Computed values

When KNbO2S (space group P4mm, tetragonal) (+3% biaxial strain in the (001) plane) is calculated with GGA-PBE, the atomic volume is 19.3 Å³ per atom.
We ran r²SCAN on beta-mercury(II) sulfide (space group F-43m, cubic) (remark: without LO-TO splitting) and found that its highest phonon wavenumber at q = 0 (without LO–TO splitting) is 161 1/cm. Experimentally, HgS (F-43m) has a highest zone-centre phonon of 177 cm⁻¹ (film, optical spectra).
When CoMnNiPd (space group Pmm2, orthorhombic) (+4.5% biaxial strain in the (001) plane, other dimensions held) is calculated with GGA-PBEsol, the D(E) averaged from about 0.2 eV below to about 0.2 eV above EF is 0.838 states/eV per atom, the mean Fermi velocity ⟨vF⟩ is 2.861 10⁵ m/s, the spin polarization ratio near the Fermi energy is -55.18 %, the largest local spin magnetic moment μ_spin is 3.523 Bohr magnetons, the E(ε) − E(0) is 59.98 meV per atom and the mean biaxial stress (tension positive) is 15.77 GPa.
We ran MACE-MPA-0 (machine-learned potential) on InNO4 (space group P3121, trigonal) and found that its bulk modulus B0 is 103 GPa.
We ran AM05 on HfPbSe8Ta2 (space group Cm, monoclinic) (remark: doubtful: the gap is so narrow that the bands may be crossed or inverted) and found that its calculated minimum direct band gap is 0.548 eV.
We ran HSE03 on HLiO6V2 (space group R3, rhombohedral) (on the lattice of LiHNb2O6) and found that its calculated VBM–CBM gap is 3.48 eV.
When B2 nickel beryllide is calculated with revTPSS, the D(E) averaged from about 0.2 eV below to about 0.2 eV above EF is 0.474 states/eV per atom, the mean Fermi velocity ⟨vF⟩ is 4.495 10⁵ m/s, the Voigt–Reuss–Hill shear modulus is 105.3 GPa, the Young's modulus E in the Hill approximation is 268.2 GPa, the elastic stiffness coefficient c11 is 275.4 GPa and the elastic stiffness coefficient c12 is 158.4 GPa. When it is measured, the Young's modulus is 186 GPa (B2).
We ran GGA-PBEsol on ordered Ti0.5Zr0.5O2 (space group I-4m2, tetragonal) and found that its calculated minimum direct band gap is 2.469 eV. Measurements on Ti0.5Zr0.5O2 (alloy, Pbcn) find a band gap of 3.65 eV (diffuse reflectance at room temperature).
When cubic ruthenium diselenide is calculated with AM05, the atomic volume is 17.6 Å³ per atom. When it is measured, the volume is 17.42 Å³/atom (diffraction).
When PdAu2CdZn4 (space group R-3m) is calculated with PET-OMat-S (machine-learned potential), the frequency of the lowest Γ-point optical mode (negative values denote imaginary frequencies) is 17.82 1/cm.
We ran SCAN on a sheet of BiSb3Te6 (remark: doubtful: it includes the strain energy of another functional's geometry) and found that its ΔHf is -0.09 eV/atom.
When HfZr2Mn2Ge6 (space group Pmmn) is calculated with GGA-PBE, the a-axis lattice constant is 5.365 Å, the cell parameter along the b axis is 7.940 Å and the lattice parameter c is 8.789 Å.
When TiVGeSi3 (space group C2) (-1.6% uniaxial strain along [001]) is calculated with GGA-PBE, the D(E) averaged from about 0.2 eV below to about 0.2 eV above EF is 0.343 states/eV per atom, the E(ε) − E(0) is 3.729 meV per atom and the σ_uniaxial (tensile > 0) is -5.315 GPa.
When ordered Ge0.75Sn0.25 (space group Cm, monoclinic) is calculated with PET-OMat-S (machine-learned potential), the elastic Debye temperature θD is 276.9 K.
When ScAlGaN3 (space group P3m1) is calculated with PET-OMAD-S (machine-learned potential), the bulk modulus B0 is 225 GPa.
We ran GGA-PBEsol on a sheet of titanium(IV) selenide and found that its average nearest-neighbor distance ⟨dNN⟩ is 2.532 Å, its vertical height h between the lowest and highest atoms is 3.110 Å, its a-axis lattice constant is 3.462 Å and its average distance from the Ti site to its 6 nearest neighbors is 2.532 Å.
When LiNbO3-type zinc tin trioxide is calculated with GGA-PBEsol, the electron band mass is 0.19 m_0.
We ran GGA-PBE on GeNi3Si3Ti (space group Pm, monoclinic) (+4.5% biaxial strain in the (001) plane) and found that its atomic volume is 13.9 Å³ per atom.
We ran LAK on InAlN2 (space group P-6m2) and found that its calculated VBM–CBM gap is 1.41 eV. Experiment gives Al0.5In0.5N (alloy, wurtzite, P63mc) an optical gap of 2.56 eV (film, sputtered on sapphire, degenerate n-type 10^20-10^21 cm-3, Burstein-Moss shifted).
We ran PET-MAD-S 1.6 (machine-learned potential) on zirconium oxide sulfide (space group P213, cubic) (remark: without LO-TO splitting) and found that its highest phonon wavenumber at q = 0 (without LO–TO splitting) is 576 1/cm.
When ZnV2P4O14 (space group P-1) is calculated with GGA-PBE, the ΔHf is -2.13 eV/atom.
When Al4PAs3 (space group Pmm2) is calculated with GFN1-xTB (tight binding), the bulk modulus B0 is 68 GPa.
We ran GGA-PBE on Ta3NbO10 (space group Pm) and found that its calculated minimum direct band gap is 2.800 eV.
We ran GGA-PBEsol on Co2Ir (space group I4/mmm) (at 10 GPa) and found that its atomic volume is 11.4 Å³ per atom.